Cr2FeRuN (space group P4/mmm), +2% biaxial strain in the (110) plane, other dimensions held / optB88-vdW / theoretical band gap 0.00 eV
In2GeSiO7 (space group Cm), -1.5% biaxial strain in the (001) plane / DFT (LDA) / theoretical band gap 2.43 eV
Ta2VC3 (space group Immm), +2.4% biaxial strain in the (001) plane / PW91 / theoretical band gap 0.00 eV
ordered HfSe$_{1.5}$Te$_{0.5}$ (space group P3m1, no. 156), P3m1 order with 25% unlike pairs / r2SCAN+rVV10 / theoretical band gap 0.00 eV
Ga$_{2}$AlN$_{3}$ (space group P3m1, no. 156) / GW (G₀W₀@PBE) / theoretical band gap 3.63 eV [experiment: Ga2AlN3 (alloy, P63mc): band gap 4.09 eV (film, photoluminescence peak)]
Pb$_{2}$SnHfO$_{6}$ (space group R3m, no. 160), -1.5% uniaxial strain along [11-20] / DFT-PBEsol / theoretical band gap 2.84 eV
Ga2Al2SnO8 (space group C2/m), +2% uniaxial strain along [001] / revPBE / theoretical band gap 2.11 eV
HfZr$_{5}$N$_{6}$ (space group P2/m, no. 10) / DFT-r2SCAN / theoretical band gap 0.00 eV
ordered Ga$_{0.5}$Al$_{0.5}$As (space group P3m1, no. 156), at 20 GPa / HSE06@PBE / theoretical band gap 1.76 eV
In$_{2}$AlAs$_{2}$Sb (space group Imm2, no. 44), -2% uniaxial strain along [001] / DFT-PBEsol (remark: doubtful: the gap is so narrow that the bands may be crossed or inverted) / theoretical band gap 0.08 eV
Zr4CN3 (space group Cmmm) / SCAN / theoretical band gap 0.00 eV
h-boron nitride (space group P6$_{3}$/mmc, no. 194), +2% biaxial strain in the (0001) plane / GW (G₀W₀@LDA) / theoretical band gap 4.73 eV [experiment: unstrained BN (hexagonal, P63/mmc): band gap 6.4 eV (approximate)]
zirconium disulfide (ZrS$_{2}$) (space group I4$_{1}$/amd, no. 141) / GFN1-xTB (tight binding) (remark: doubtful: it relaxed to a cell whose proportions differ from the given one's by over 8%) / theoretical band gap 0.93 eV [experiment: ZrS2 (1T, P-3m1): band gap 1.7 eV]
ordered In$_{0.5}$Al$_{0.5}$P$_{0.5}$Sb$_{0.5}$ (space group R3m, no. 160), on the lattice of InAlAsSb / DFT-HSE06 / theoretical band gap 0.65 eV
MoSSe (space group P3m1, no. 156) / PBE+D3(BJ) / theoretical band gap 0.28 eV [experiment: MoSSe (P3m1): band gap 1.96 eV (film, 1 layer, 13 K, scanning tunnelling spectroscopy)]
AgAlSSe (space group Cc), -0.75% biaxial strain in the (010) plane / HSE06@PBE / theoretical band gap 2.55 eV